In experiments on WSeS (P3m1), the optical gap is 1.89 eV (film, 1 layer, 4 K, reflectance contrast and photoluminescence).
Task: estimate the HSE06 result for WSeS (space group P-3m1).
Answer: calculated band gap 1.46 eV

Q: What does HSE06 give for Ge2SiO6 (space group P312)?
A: The calculated band gap is 4.12 eV.